C10H8O3 (P-1): calculated and measured properties

Volume: calculated: r2SCAN+rVV10 8.93 Å³/atom | measured: 9.36 Å³/atom (100 K, diffraction)